DFT results

According to SevenNet-0 (machine-learned potential), Mn2STe (P21/m) has a Hill shear modulus of 19.31 GPa, a VRH-averaged elastic modulus E of 50.83 GPa, a Poisson's ratio (Hill) of 0.316, a longitudinal wave speed cL in a polycrystal of 3.630 km/s, a S-wave velocity of the polycrystalline material of 1.881 km/s and a Debye temperature from elastic wave velocities of 229.0 K.
At the MACE-MPA-0 (machine-learned potential) level, CoAuSn8 (C222, no. 21) shows a Hill shear modulus of 17.54 GPa, a VRH-averaged elastic modulus E of 47.65 GPa, a Poisson's ratio (Hill) of 0.358, a longitudinal wave speed cL in a polycrystal of 3.101 km/s, a S-wave velocity of the polycrystalline material of 1.458 km/s and a Debye temperature from elastic wave velocities of 168.8 K.
According to PET-MAD-S 1.6+D3(BJ) (machine-learned potential), Sb2Te3 (Pnma, no. 62) has a Hill shear modulus of 9.08 GPa, a VRH-averaged elastic modulus E of 23.83 GPa and a Poisson's ratio (Hill) of 0.311. In experiments on Sb2Te3 (R-3m), the shear modulus is 18 GPa (polycrystal, 300 K, resonant ultrasound) and the Young's modulus is 45 GPa (polycrystal, 300 K, resonant ultrasound).
At the MACE-MPA-0 (machine-learned potential) level, ordered PbZr0.5Hf0.5O3 (R3m, no. 160) shows a Hill shear modulus of 57.28 GPa, a VRH-averaged elastic modulus E of 149.3 GPa and a relative total energy (P4/mmm phase taken as zero) of -42.62 meV per atom.
According to PET-OMat-S (machine-learned potential), Pd3Cu (Pmmm, no. 47) has a Hill shear modulus of 44.44 GPa, a VRH-averaged elastic modulus E of 121.7 GPa, a Poisson's ratio (Hill) of 0.370, a longitudinal wave speed cL in a polycrystal of 4.432 km/s, a S-wave velocity of the polycrystalline material of 2.016 km/s and a Debye temperature from elastic wave velocities of 277.3 K.
At the r²SCAN level, gamma-CuBr (F-43m) shows a Hill shear modulus of 10.63 GPa, a VRH-averaged elastic modulus E of 29.80 GPa, a C11 of 58.22 GPa, a C12 of 46.75 GPa and a C44 of 16.04 GPa. In experiments on CuBr (F-43m), the C11 is 43.5 GPa, the C12 is 34.9 GPa and the C44 is 14.7 GPa.
According to SevenNet-l3i5 (machine-learned potential), La5YO9 (P3m1, no. 156) has a Hill shear modulus of 27.99 GPa, a VRH-averaged elastic modulus E of 77.65 GPa, a C11 of 189.6 GPa, a C12 of 122.0 GPa, a C13 of 78.34 GPa and a C33 of 132.3 GPa.
At the GFN1-xTB (tight binding) level, ordered Ga0.5Al0.5P (R3m, no. 160) shows a Hill shear modulus of 30.87 GPa, a VRH-averaged elastic modulus E of 78.79 GPa, a C11 of 92.53 GPa, a C12 of 33.65 GPa, a C13 of 35.35 GPa and a C33 of 145.6 GPa.
According to PET-OMat-S (machine-learned potential), IrNi2Cu2 (R-3m, no. 166) has a Hill shear modulus of 88.25 GPa, a VRH-averaged elastic modulus E of 229.5 GPa, a C11 of 346.2 GPa, a C12 of 134.2 GPa, a C13 of 112.7 GPa and a C33 of 317.8 GPa.
At the SevenNet-0 (machine-learned potential) level, TaSi5C3Ge3 (Cm, no. 8) shows a Hill shear modulus of 35.21 GPa, a VRH-averaged elastic modulus E of 95.42 GPa, a Poisson's ratio (Hill) of 0.355, a longitudinal wave speed cL in a polycrystal of 5.468 km/s, a S-wave velocity of the polycrystalline material of 2.591 km/s and a Debye temperature from elastic wave velocities of 350.5 K.
At the GFN1-xTB (tight binding) level, ordered Ge0.2Si0.8 (R-3m, no. 166) shows a Hill shear modulus of 43.53 GPa, a VRH-averaged elastic modulus E of 111.0 GPa, a C11 of 147.3 GPa, a C12 of 53.86 GPa, a C13 of 45.85 GPa and a C33 of 154.6 GPa. In experiments on Ge0.2Si0.8 (alloy, Fd-3m), the Young's modulus is 141 GPa (polycrystal, n-type, ball milled, spark plasma sintered, nanoindentation).
At the PET-OMat-S (machine-learned potential) level, Al2AsSb (P3m1) shows a Hill shear modulus of 32.01 GPa, a VRH-averaged elastic modulus E of 80.84 GPa, a C11 of 102.6 GPa, a C12 of 38.35 GPa, a C13 of 27.99 GPa and a C33 of 117.0 GPa.
At the MACE-MPA-0 (machine-learned potential) level, Nb4TiN5 (I4/mmm, no. 139) shows a Hill shear modulus of 107.5 GPa, a VRH-averaged elastic modulus E of 286.2 GPa, a C11 of 424.9 GPa, a C12 of 293.0 GPa, a C13 of 169.0 GPa and a C33 of 449.6 GPa.
According to PBEsol, Ba2TaSnO6 (P4/mmm) has a Hill shear modulus of 80.67 GPa, a VRH-averaged elastic modulus E of 201.7 GPa, a C11 of 297.5 GPa, a C12 of 83.99 GPa, a C13 of 65.89 GPa and a C33 of 207.0 GPa.
At the LDA level, cubic AlP shows a Hill shear modulus of 47.10 GPa, a VRH-averaged elastic modulus E of 119.8 GPa, a C11 of 130.1 GPa, a C12 of 66.00 GPa and a C44 of 60.96 GPa.
According to MACE-MPA-0 (machine-learned potential), Ga3AlP3Sb (P3m1) has a Hill shear modulus of 34.33 GPa, a VRH-averaged elastic modulus E of 88.25 GPa, a C11 of 106.5 GPa, a C12 of 45.35 GPa, a C13 of 41.27 GPa and a C33 of 153.4 GPa.